DFT-r2SCAN predicts that Au5Sn [R32] has an a-axis length of 5.132 Å, a unit-cell edge length c of 14.53 Å, a theoretical density of 16.59 g cm⁻³, a nearest-neighbor distance averaged over all atoms of 2.932 Å and a mean separation ⟨d⟩ between gold and its 12 closest neighbors of 2.964 Å. When it is measured, a = 5.092, c = 14.333 Å (diffraction) and the density is 17.08 g/cm³ (ζ', hcp).

DFT-PBEsol gives IrRh$_{2}$CoO$_{8}$ [#65] an a-axis length of 6.250 Å, a b-axis lattice constant of 6.256 Å and a unit-cell edge length c of 6.062 Å.

DFT-r2SCAN gives Nb$_{2}$PdAl$_{3}$ [#194] an a-axis length of 5.207 Å and a unit-cell edge length c of 7.957 Å.

DFT-r2SCAN predicts that Zr$_{2}$CoPt [#26] has an a-axis length of 4.241 Å, a b-axis lattice constant of 5.369 Å, a unit-cell edge length c of 6.223 Å, a theoretical density of 10.23 g cm⁻³, a nearest-neighbor distance averaged over all atoms of 2.634 Å and a mean separation ⟨d⟩ between cobalt and its 11 closest neighbors of 2.845 Å.

DFT-r2SCAN gives La$_{6}$CSb$_{2}$ [#225] an a-axis length of 10.18 Å, a theoretical density of 6.861 g cm⁻³, a nearest-neighbor distance averaged over all atoms of 2.765 Å and a minimum nearest-neighbour distance of 2.527 Å.

DFT-r2SCAN predicts that Zr$_{4}$MoIn$_{3}$ [#123] has an a-axis length of 3.381 Å and a unit-cell edge length c of 14.99 Å.

DFT-r2SCAN gives a Pt dopant on a Co site in Co$_{2}$CuAl$_{2}$ [#166] (1 in 14) an a-axis length of 2.687 Å, a unit-cell edge length c of 30.70 Å, a mean distance between the dopant and its 12 nearest neighbours of 2.644 Å and an atomic volume change ΔΩ/Ω$_{0}$ of 1.394 %.

DFT-r2SCAN predicts that Sr$_{3}$FeCu$_{2}$O$_{9}$ [#147] has an a-axis length of 5.409 Å and a unit-cell edge length c of 6.632 Å.

DFT-r2SCAN gives a Lu dopant on a Sn site in strontium orthostannate (Sr$_{2}$SnO$_{4}$) [#138] (1 in 4) an a-axis length of 5.852 Å, a unit-cell edge length c of 12.50 Å, a mean distance between the dopant and its 6 nearest neighbours of 2.144 Å and an atomic volume change ΔΩ/Ω$_{0}$ of 2.154 %.

DFT-r2SCAN predicts that Cd substituting for Al in Pd2CuAl4 [P4/mmm] (1 in 16) has an a-axis length of 4.231 Å, a unit-cell edge length c of 5.992 Å, a mean distance between the dopant and its 12 nearest neighbours of 2.853 Å and an atomic volume change ΔΩ/Ω$_{0}$ of 1.417 %.

DFT-r2SCAN predicts that MgZr3Ni8 [Cm] has an a-axis length of 8.393 Å, a b-axis lattice constant of 4.846 Å and a unit-cell edge length c of 8.422 Å.

DFT-r2SCAN predicts that a Sn dopant on a Ta site in TaW$_{2}$Mo$_{3}$ [#123] (1 in 4) has an a-axis length of 3.174 Å, a unit-cell edge length c of 9.618 Å, a mean distance between the dopant and its 8 nearest neighbours of 2.827 Å and an atomic volume change ΔΩ/Ω$_{0}$ of 0.602 %.

DFT-r2SCAN gives a Se dopant on a S site in BaPdS$_{2}$ [#63] (1 in 16) an a-axis length of 6.845 Å, a b-axis lattice constant of 10.73 Å, a unit-cell edge length c of 5.664 Å, a mean distance between the dopant and its 2 nearest neighbours of 2.487 Å and an atomic volume change ΔΩ/Ω$_{0}$ of 0.706 %.

DFT-r2SCAN predicts that SrIrO$_{4}$ [#15] has an a-axis length of 5.394 Å, a b-axis lattice constant of 13.21 Å, a unit-cell edge length c of 5.028 Å, a theoretical density of 6.378 g cm⁻³ and a β (conventional cell) of 91.97 degrees.

DFT-r2SCAN predicts that a Ga dopant on a Ge site in Y$_{3}$Al$_{4}$Ge$_{2}$ [#157] (1 in 6) has an a-axis length of 7.104 Å, a unit-cell edge length c of 4.185 Å, a mean distance between the dopant and its 9 nearest neighbours of 2.908 Å and an atomic volume change ΔΩ/Ω$_{0}$ of 0.253 %.

r²SCAN+D3(BJ) gives Bi substituting for Sn in HfTaSnSe6 [P3m1] (1 in 4) an a-axis length of 3.707 Å, a unit-cell edge length c of 18.69 Å, a mean distance between the dopant and its 6 nearest neighbours of 2.795 Å and an atomic volume change ΔΩ/Ω$_{0}$ of 1.102 %.

DFT-r2SCAN gives a La dopant on a Sr site (site 1 of 2) in Sr$_{2}$CrN$_{3}$ [#2] (1 in 12) an a-axis length of 5.675 Å, a b-axis lattice constant of 5.954 Å, a unit-cell edge length c of 6.639 Å, a mean distance between the dopant and its 6 nearest neighbours of 2.614 Å and an atomic volume change ΔΩ/Ω$_{0}$ of -0.450 %.

DFT-r2SCAN gives a Hg dopant on a Cu site in Sr$_{2}$CuZn$_{2}$Sb$_{3}$ [#194] (1 in 6) an a-axis length of 4.554 Å, a unit-cell edge length c of 24.18 Å, a mean distance between the dopant and its 3 nearest neighbours of 2.806 Å and an atomic volume change ΔΩ/Ω$_{0}$ of 1.257 %.

DFT-r2SCAN gives Ag substituting for Ta in Ta3Sn [Pm-3n] (1 in 24) an a-axis length of 5.292 Å, a mean distance between the dopant and its 14 nearest neighbours of 3.113 Å and an atomic volume change ΔΩ/Ω$_{0}$ of -0.027 %.

DFT-r2SCAN predicts that Ni$_{5}$Cu$_{4}$ [#139] has an a-axis length of 7.459 Å and a unit-cell edge length c of 3.518 Å.

DFT-PBEsol gives a (001) film of TiPtAu (about 8 Å thick (on the ordered crystal's own axes)) an a-axis length of 3.350 Å, a nearest-neighbor distance averaged over all atoms of 2.702 Å and an out-of-plane distance between the outermost atoms of 7.029 Å.

r²SCAN+D3(BJ) predicts that a Re dopant on an In site (site 2 of 2) in ε-indium monoselenide (1 in 16) has an a-axis length of 4.010 Å, a unit-cell edge length c of 16.74 Å, a mean distance between the dopant and its 4 nearest neighbours of 2.458 Å and an atomic volume change ΔΩ/Ω$_{0}$ of -1.457 %.

DFT-HSE06 gives a Ga dopant on an In site (site 1 of 2) in CuZn$_{3}$InS$_{5}$ [#1] (1 in 4) an a-axis length of 6.326 Å, a b-axis lattice constant of 6.675 Å, a unit-cell edge length c of 10.20 Å, a mean distance between the dopant and its 4 nearest neighbours of 2.308 Å and an atomic volume change ΔΩ/Ω$_{0}$ of -1.210 %.

DFT-r2SCAN gives CdSnGeO$_{5}$ [#15] an a-axis length of 6.801 Å, a b-axis lattice constant of 8.939 Å and a unit-cell edge length c of 7.339 Å.